DFT results

Calculations on MgCdZn2SeS3 (Cm) with CAM-B3LYP yield an average volume per atom of 22.8 Å^3/atom.
With vdW-DF2, we obtain for Sc2Ni2Sn (Immm) an average volume per atom of 18.5 Å^3/atom. In the lab, Sc2Ni2Sn (P4/mbm) shows a volume of 17.00 Å³/atom (diffraction).